r2SCAN predicts that Ca₂RuH₆ [Fm-3m, #225] (in the Sr₂RuH₆ lattice) (remark: doubtful) has an orientationally averaged effective hole mass (harmonic average) of 8.814 mₑ. BEEF-vdW predicts that ScTiP₂ [R-3m, #166] (under an applied pressure of 10 GPa) has a cell volume per atom of 15.7 Å³/atom. Stillinger-Weber (force field) predicts that HgCd3Se3Te [P3m1] has a cell volume per atom of 29.1 Å³/atom. MS0 predicts that rhombohedral KNbO3 [R3m] (+2.4% biaxial strain in the (11-20) plane, other dimensions held) has a calculated lowest direct bandgap of 4.147 eV. rVV10 gives Ti2SSe2Te [P3m1] a cell volume per atom of 23.2 Å³/atom. r2SCAN predicts that CsKAg₂Te₂ [P-3m1, #164] has an orientationally averaged effective hole mass (harmonic average) of 0.190 mₑ, a Hill shear modulus of 15.10 GPa, a Hill Young's modulus EH of 37.86 GPa, an elastic constant C11 of 66.31 GPa and an elastic constant C12 of 28.33 GPa. GW (G₀W₀@HSE06) gives CsIF₆ [R-3, #148] ((10-10) plane strained biaxially by +1%) a calculated band-gap energy of 7.43 eV. MS-PBEl gives CaNi₂Si₂N [I4/mmm, #139] a calculated band-gap energy of 0.00 eV. r2SCAN gives SrMgSb [I4/mmm, #139] a theoretical density of 4.355 g/cm3, a nearest-neighbor distance averaged over all atoms of 3.195 Å, a length of lattice vector a of 4.606 Å, a cell length c of 16.80 Å and an average Sr-site bond length (9 nearest neighbors) of 3.484 Å. TASK predicts that CuAu-ordered CuInS2 [P-4m2] has a me* of 0.16 mₑ. Measurements on CuInS2 (I-42d) find an electron mass of 0.16 m_e. r2SCAN+D3(BJ) gives Ba₂CaTa₂O₈ [R-3m, #166] (remark: doubtful) an orientationally averaged effective hole mass (harmonic average) of 2.708 mₑ. PBEsol+SOC predicts that TiVO3 [R3c] (remark: not the ground state) has a largest atomic spin magnetic moment of 1.967 Bohr magnetons and a max. abs. orbital moment on a single atom of 0.039 Bohr magnetons. rev-vdW-DF2 gives Ga₅Si [P-62m, #189] a cell volume per atom of 18.7 Å³/atom. B1WC gives Cs₂CaCd₂Se₄ [C2/m, #12] a calculated band-gap energy of 2.44 eV. r2SCAN predicts that PbHgS2 [Pmc21] has a theoretical density of 6.552 g/cm3, a nearest-neighbor distance averaged over all atoms of 2.594 Å, a length of lattice vector a of 4.169 Å, a length of lattice vector b of 8.965 Å, a cell length c of 6.400 Å and an average Pb-site bond length (4 nearest neighbors) of 2.909 Å. PBEsol gives CdScAlSe₃Te [P1, #1] an orientationally averaged effective hole mass (harmonic average) of 1.381 mₑ. LDA gives HfNb₅C₃N₃ [P3m1, #156] a calculated band-gap energy of 0.00 eV. DD-RSH-CAM gives BeHgS₂ [P-4m2, #115] (-2.25% uniaxial strain parallel to [001]) a calculated band-gap energy of 2.37 eV. HSE06 predicts that ScIn₂AlN₄ [R-3m, #166] (ε_biax = +3.6% in the (0001) plane, all other strains zero) has a calculated lowest direct bandgap of 2.515 eV. r2SCAN+D3(BJ) predicts that LaLuO₃ [P-6m2, #187] (remark: without LO-TO splitting) has a top zone-centre optical mode of 638 cm-1. vdW-DF2 gives KHSe [I4mm] a me* of 0.36 mₑ. PET-OMAD-S (machine-learned potential) predicts that BeCu2GeTe4 [I-42m] (remark: without LO-TO splitting) has a top zone-centre optical mode of 464 cm-1. PBEsol gives VRuIr₂O₈ [Immm, #71] an electronic density of states near the Fermi level (within about 0.4 eV) of 0.516 states/eV per atom, a spin polarisation in the vicinity of the Fermi level of 16.23 % and a largest atomic spin magnetic moment of 0.446 Bohr magnetons. r2SCAN+D3(BJ) gives In₂Ga₂S₃Se [R3m, #160] ((0001) plane strained biaxially by +2%) (remark: without LO-TO splitting) a top zone-centre optical mode of 312 cm-1. r2SCAN+rVV10 gives Pb₄SnSTe₄ [R-3m, #166] ((10-10) plane strained biaxially by +2%) a ΔE vs. the undeformed cell of 5.939 meV per atom and a mean biaxial stress (tension positive) of 1.456 GPa. HSE06 gives Ca₂Rh₃In [R-3m, #166] (remark: without LO-TO splitting) a top zone-centre optical mode of 259 cm-1. TASK predicts that HfZrBr8 [P2] (remark: doubtful) has a me* of 4.72 mₑ. PBEsol predicts that NbRuRhPt [Pmmm] (on the lattice of MoRuRhPt) has a room-temperature resistivity of 8.2 μΩ cm. RS-DDH predicts that AlB2N3 [Cm] (at 10 GPa) has a calculated band-gap energy of 4.28 eV. r2SCAN gives Mg₂WO₅ [Cmcm, #63] an average ε∞ of 3.857 and a polarization-averaged long-wavelength refractive index of 1.964. r2SCAN+D3(BJ) predicts that POF [Pna2₁, #33] (remark: doubtful: two programs disagree under rVV10) has a length of lattice vector b of 9.135 Å. r2SCAN gives Ag₂SnCdCl₆ [R3, #146] a calculated band-gap energy of 2.96 eV.